DFT results

CClN [I4mm, no. 107]; DFT-LDA (remark: without LO-TO splitting); highest zone-center phonon frequency 2233 cm⁻¹ [measured: CClN (Pmmn): highest zone-centre phonon 2210 cm⁻¹ (polycrystal, 78 K, Raman)]
beta-InSe [P63/mmc], +1% biaxial strain in the (0001) plane; r²SCAN+D3(BJ) (remark: without LO-TO splitting); highest zone-center phonon frequency 225 cm⁻¹ [measured: unstrained InSe (P63/mmc): highest zone-centre phonon 227 cm⁻¹ (micro-Raman at room temperature)]
galena (PbS), biaxially strained by +1% in the (110) plane, cell otherwise fixed; r2SCAN meta-GGA (remark: without LO-TO splitting); highest zone-center phonon frequency 33 cm⁻¹ [measured: unstrained PbS (Fm-3m): highest zone-centre phonon 65 cm⁻¹ (at 300 K)]
Ti4Ni5Ga [P4/mmm, no. 123]; PET-OMat-S (machine-learned potential) (remark: without LO-TO splitting); highest zone-center phonon frequency 284 cm⁻¹
TiScO3 [Pm-3m, no. 221]; PET-OMat-S (machine-learned potential) (remark: without LO-TO splitting); highest zone-center phonon frequency 664 cm⁻¹
ScTiCu4 [P4/mmm, no. 123]; PET-OMat-S (machine-learned potential) (remark: without LO-TO splitting); highest zone-center phonon frequency 270 cm⁻¹
ordered Ta0.5Nb0.5C [P-6m2, no. 187], pressure: 10 GPa; r2SCAN meta-GGA (remark: without LO-TO splitting); highest zone-center phonon frequency 766 cm⁻¹
CdNbO3 [R-3, no. 148]; MACE-MPA-0 (machine-learned potential) (remark: without LO-TO splitting); highest zone-center phonon frequency 710 cm⁻¹
SrAlGeH [P3m1, no. 156], +2% isotropic strain within the (10-10) plane; rev-vdW-DF2 (remark: without LO-TO splitting); highest zone-center phonon frequency 1192 cm⁻¹ [measured: unstrained SrAlGeH (P3m1): highest zone-centre phonon 1220 cm⁻¹ (powder, FT-IR absorption in a KBr pellet)]
C40 CrSi2 [P6222, no. 180], ε_[0001] = +1%, uniaxial; r2SCAN meta-GGA (remark: without LO-TO splitting); highest zone-center phonon frequency 484 cm⁻¹ [measured: CrSi2 (P6222): highest zone-centre phonon 456 cm⁻¹ (the highest Raman-active mode, at 295 K, by Raman spectroscopy, on a single crystal)]
WTiPt2 [Cmmm, no. 65]; SevenNet-l3i5 (machine-learned potential) (remark: without LO-TO splitting); highest zone-center phonon frequency 208 cm⁻¹
InLaGe2O7 [C2/m, no. 12]; MACE-MPA-0 (machine-learned potential) (remark: without LO-TO splitting); highest zone-center phonon frequency 786 cm⁻¹
PdNi2Cu2In [P3m1]; SevenNet-l3i5 (machine-learned potential) (remark: without LO-TO splitting); highest zone-center phonon frequency 224 cm⁻¹
ordered LaCd0.5Zn0.5BiO [P-4m2, no. 115]; DFT (PBEsol) (remark: without LO-TO splitting); highest zone-center phonon frequency 352 cm⁻¹
RuAgCo [Pmm2, no. 25]; PET-OMat-S (machine-learned potential) (remark: without LO-TO splitting); highest zone-center phonon frequency 225 cm⁻¹
cubic Cs2HfBr6, same cell size and shape as Cs2PoBr6; r2SCAN meta-GGA (remark: without LO-TO splitting); highest zone-center phonon frequency 197 cm⁻¹
Ga5BP4Sb2 [Pmm2, no. 25]; PET-OMat-S (machine-learned potential) (remark: without LO-TO splitting); highest zone-center phonon frequency 607 cm⁻¹
Nb2WVO8 [Cmmm]; DFT (PBEsol) (remark: not the ground state; doubtful; without LO-TO splitting); highest zone-center phonon frequency 714 cm⁻¹
WPd8 [I4/mmm, no. 139]; EAM (force field) (remark: without LO-TO splitting); highest zone-center phonon frequency 181 cm⁻¹
Ta2FeIr3 [Cmmm]; PET-OMat-S (machine-learned potential) (remark: without LO-TO splitting); highest zone-center phonon frequency 218 cm⁻¹
HfGe2Si3N8 [Cc]; r2SCAN meta-GGA (remark: without LO-TO splitting); highest zone-center phonon frequency 1027 cm⁻¹
YCoGeSi [Cmcm, no. 63]; PET-OMat-S (machine-learned potential) (remark: without LO-TO splitting); highest zone-center phonon frequency 345 cm⁻¹
YPd2Sn2 [I4/mmm, no. 139]; DFT (PBEsol) (remark: without LO-TO splitting); highest zone-center phonon frequency 214 cm⁻¹
SnSiO4 [Cmmm]; DFT (PBEsol) (remark: without LO-TO splitting); highest zone-center phonon frequency 826 cm⁻¹